Simulation summary

WMoSe2Te2 in P3m1
functional: SCAN
computed band gap: 0.7 eV

A-La2O3, -3% (0001) biaxial strain
functional: PBE
computed band gap: 3.7 eV
experimental value: unstrained La2O3 (P-3m1): band gap = 5.5 eV (optical edge)

Pb2SnTiO6 in Fm-3m
functional: PBE+U
computed band gap: 2.6 eV

W2GeSi3 in Pm, -1.5% uniaxial strain along [001]
functional: PBEsol
computed band gap: 0.0 eV

β-K2CO3
functional: r2SCAN
computed band gap: 4.6 eV

SnSi2C3 in P3m1, -2% (0001) biaxial strain
functional: PBEsol0
computed band gap: 1.5 eV

SnGe3O8 in Immm, -2.4% uniaxial deformation along [010]
functional: HSE06@PBE
computed band gap: 3.2 eV

GeBiSbSe4, sheet, -1.2% biaxial strain in its plane
functional: HSE06
computed band gap: 0.4 eV

Pt4SSe4Te3 in Pm, shear strain of +1.2% between the [010] and [001] directions
functional: PBE+D3(BJ)
computed band gap: 0.0 eV

InAlN2 in P3m1
functional: optB86b-vdW
computed band gap: 0.9 eV
experimental value: Al0.5In0.5N (alloy, wurtzite, P63mc): optical gap = 2.56 eV (film, sputtered on sapphire, degenerate n-type 10^20-10^21 cm-3, Burstein-Moss shifted)

cubic perovskite YAlO3
functional: PBEsol
computed band gap: 2.8 eV

AlB5N6 in P-62m, +1.5% uniaxial deformation along [1-100]
functional: HSE06@PBE
computed band gap: 5.2 eV

SnGeO4 in Cmmm, +5.4% shear strain between [001] and [010]
functional: GW (G0W0@PBE)
computed band gap: 2.6 eV

SnMgSSe in Pmm2, on the lattice of PbMgSSe
functional: WC
computed band gap: 0.2 eV

Cd2SSe in P4/nmm
functional: HSE06
computed band gap: 0.6 eV

RuCoGa2 in P4/mmm, under 6 GPa
functional: LDA
computed band gap: 0.0 eV